First-principles data

Compound & Space group & System & Theory & Remark & Result & experiment \\
\hline
IrAgRb$_2$Cl$_6$ & I4/m & - & HSE06 & - & calculated min. direct gap 2.526 eV; VRH shear modulus G 6.14 GPa; VRH-averaged elastic modulus E 17.14 GPa; elastic constant C$_{11}$ 44.26 GPa; elastic constant C$_{12}$ 21.63 GPa; elastic constant C$_{13}$ 23.59 GPa & - \\
Al$_4$Cu$_2$NiRu & Pmmm & - & HSE06 & - & DOS near E$_F$ (about ±0.2 eV) 0.240 states/eV per atom & - \\
ScGa2AlSb4 & C2/m & - & HSE06 & - & DOS near E$_F$ (about ±0.2 eV) 0.351 states/eV per atom & - \\
Ga$_3$As$_2$Sb & P3m1 & - & SCAN & - & ΔE$_f$ -0.28 eV atom⁻¹ & - \\
Ga$_2$Zn$_2$GdSr & P-3m1 & - & PBEsol & - & elastic constant C$_{13}$ 29.45 GPa; elastic constant C$_{33}$ 73.08 GPa; elastic constant C$_{44}$ 30.29 GPa; maximum atom-resolved spin moment 6.946 μ_B; polycrystalline Poisson's ratio ν (Hill average) 0.210; polycrystalline longitudinal elastic wave velocity v$_l$ 4.084 km s⁻¹ & - \\
ordered Ta$_{0.75}$Nb$_{0.25}$W & Pmm2 & - & HSE06 & doubtful: it includes the strain energy of another functional's geometry & ΔE$_f$ 0.09 eV atom⁻¹ & - \\
ordered Hf$_{0.5}$Ti$_{0.5}$Te$_2$ & P2/m & at 1.5 GPa & rVV10 & - & DOS near E$_F$ (about ±0.2 eV) 0.401 states/eV per atom & - \\
Mo$_2$NbHfC$_4$ & Cmmm & - & PET-MAD-S 1.6 (machine-learned potential) & - & bulk modulus 279 GPa & - \\
ordered Hg$_{0.5}$Zn$_{0.5}$Se & Cm & at 2 GPa & PBEsol & - & atomic volume 24.6 Å^3/atom & - \\
FrBrCl & C2/m & at 3 GPa & HSE06 & - & calculated min. direct gap 3.195 eV & - \\
CsLiTeCl6 & P312 & at 2 GPa & LDA & - & atomic volume 27.6 Å^3/atom & - \\
alpha-B & R-3m & - & r2SCAN & - & unit-cell parameter a 4.900 angstrom; c-axis length 12.52 angstrom; mass per unit volume 2.483 g/cm^3; mean distance to the closest neighbouring atom 1.720 angstrom; d$_{min}$(B–first shell) 1.667 angstrom; largest B–ligand distance in the first coordination shell 2.014 angstrom & a = 4.917, c = 12.593 Å (alpha, rhombohedral, single crystal, 300 K, hexagonal setting, single-crystal X-ray diffraction); B (phase not stated): density = 2.46 g/cm³ (near STP) \\
ordered Hg$_{0.8}$Zn$_{0.2}$S$_{0.2}$Se$_{0.8}$ & R3m & - & MACE-MPA-0 (machine-learned potential) & without LO-TO splitting & maximum zone-center phonon frequency (no LO-TO splitting) 237 cm⁻¹ & - \\
SnMo$_2$C & P-6m2 & - & mBEEF & - & ΔE$_f$ 0.24 eV atom⁻¹ & - \\
Cd$_6$S$_3$Se$_2$Te & P-4m2 & - & HSE06 & - & calculated min. direct gap 1.363 eV & - \\
ordered Sn$_{0.25}$Ge$_{0.125}$Si$_{0.625}$ & P-42m & - & HISS & - & calculated min. direct gap 1.109 eV; directional harmonic mean hole mass ⟨1/m$_h$*⟩⁻¹ 0.175 m₀; VRH shear modulus G 57.60 GPa; VRH-averaged elastic modulus E 140.3 GPa; elastic constant C$_{11}$ 139.8 GPa; elastic constant C$_{12}$ 53.53 GPa & - \\
Zn2SSe & R3m & +1% biaxial strain in the (0001) plane & r2SCAN & - & calculated min. direct gap 2.012 eV & - \\
ZnPd$_2$MgSr & I-4m2 & - & SCAN+rVV10 & - & DOS near E$_F$ (about ±0.2 eV) 0.349 states/eV per atom & - \\
ordered In$_{0.8}$Al$_{0.2}$As$_{0.8}$Sb$_{0.2}$ & R3m & +0.75% shear strain between [1-100] and [11-20] & HSE06 & - & calculated min. direct gap 0.495 eV; strain energy 0.170 meV atom⁻¹; τ$_{shear}$ 0.254 GPa & - \\
ZnPt$_2$Rh & Cmmm & -1.5% biaxial strain in the (001) plane & LDA & doubtful & strain energy 9.728 meV atom⁻¹ & - \\
VWIrAu & Pmmm & - & r2SCAN & - & calculated band gap E$_g$ 0.00 eV & - \\
In$_2$PdLaSi & Imm2 & - & PBEsol & - & atomic volume 21.5 Å^3/atom & - \\
Zn$_3$SeTe$_2$ & I-4m2 & - & PBEsol & - & unit-cell parameter a 4.202 angstrom; c-axis length 17.70 angstrom; mass per unit volume 5.636 g/cm^3; mean distance to the closest neighbouring atom 2.548 angstrom & - \\
Zn$_2$Cd$_2$Mg$_2$TeSe$_5$ & Pm & - & LDA & doubtful: it includes the strain energy of another functional's geometry & ΔE$_f$ -0.69 eV atom⁻¹ & - \\